Calculations on Nb7Mo4ReO32 (space group P1) with hybrid DFT (HSE06) yield an atomic volume of 13.9 Å³ per atom.
Calculations on monoclinic V2Ti3MgSi2O16 (space group C2/m, #12) with DFT (r2SCAN) yield an atomic volume of 11.4 Å³ per atom.
With DFT (r2SCAN), we obtain for cubic AgCu4Er (space group F-43m, #216) an atomic volume of 14.5 Å³ per atom.
Calculations on Mo10As7 (space group P1) (no spin) with DFT (r2SCAN) yield an atomic volume of 17.4 Å³ per atom.
As measured, BaSe3 (P-421m) has a volume of 28.15 Å³/atom (diffraction). Calculations on tetragonal barium triselenide (BaSe3) (space group P-42_1m, #113) with r²SCAN+rVV10 yield an atomic volume of 28.2 Å³ per atom.
With DFT (PBEsol), we obtain for rhombohedral ordered Hf0.25Ti0.75C (space group R-3m, #166) an atomic volume of 10.5 Å³ per atom.
In the lab, Li3TaO4 (C2/c) shows a volume of 9.43 Å³/atom (293 K, diffraction). Calculations on beta-trilithium tantalate with hybrid DFT (HSE06) yield an atomic volume of 9.3 Å³ per atom.
With DFT-LDA, we obtain for Zr2ZnN (space group C2/m) an atomic volume of 15.4 Å³ per atom.
With DFT (r2SCAN), we obtain for orthorhombic Hf6N (space group Pmma, #51) an atomic volume of 19.6 Å³ per atom.
Calculations on LiNbO3-type ZnGeO3 (space group R3c) with hybrid DFT (HSE06) yield an atomic volume of 9.5 Å³ per atom.
Calculations on Ba4ZnO (space group P4/nmm) with DFT (r2SCAN) yield an atomic volume of 38.0 Å³ per atom.
With DFT (r2SCAN), we obtain for trigonal GaCdYGe (space group P-3m1, #164) an atomic volume of 22.3 Å³ per atom.
With DFT (r2SCAN), we obtain for trigonal Hg8Mg9Br18 (space group P-31m, #162) an atomic volume of 29.5 Å³ per atom.
Calculations on tetragonal MgBaSb (space group P4/nmm, #129) with DFT (r2SCAN) yield an atomic volume of 32.9 Å³ per atom.
Calculations on cubic W4Zn4LaBa7O24 (space group P-43m, #215) with DFT (r2SCAN) yield an atomic volume of 13.3 Å³ per atom.
Calculations on rhombohedral PbLi2GeS3 (space group R3m, #160) with DFT (r2SCAN) yield an atomic volume of 20.1 Å³ per atom.
With DFT (r2SCAN), we obtain for BaScGe (space group I4/mmm) an atomic volume of 30.5 Å³ per atom.
With DFT (r2SCAN), we obtain for trigonal Zr5U4C9 (space group P-31m, #162) an atomic volume of 14.1 Å³ per atom.
Calculations on La2NiSi (space group Amm2) with DFT (r2SCAN) yield an atomic volume of 24.2 Å³ per atom.
Calculations on MnFe3NiAl3 (space group R-3m) with DFT (r2SCAN) yield an atomic volume of 12.2 Å³ per atom.
Calculations on triclinic Ta10Mg21N30 (space group P1, #1) with DFT (r2SCAN) yield an atomic volume of 10.6 Å³ per atom.
Calculations on triclinic Ba19Se21 (space group P-1, #2) with r²SCAN+rVV10 yield an atomic volume of 35.8 Å³ per atom.
Measurements on CdCN2 (R-3m) find a volume of 13.10 Å³/atom (diffraction). With DFT (r2SCAN), we obtain for rhombohedral cadmium carbodiimide (CdCN2) (space group R-3m, #166) an atomic volume of 13.2 Å³ per atom.
With r²SCAN+rVV10, we obtain for cubic ordered Hf1.5Ti1.5Os4Sn (space group Pm-3m, #221) an atomic volume of 15.9 Å³ per atom.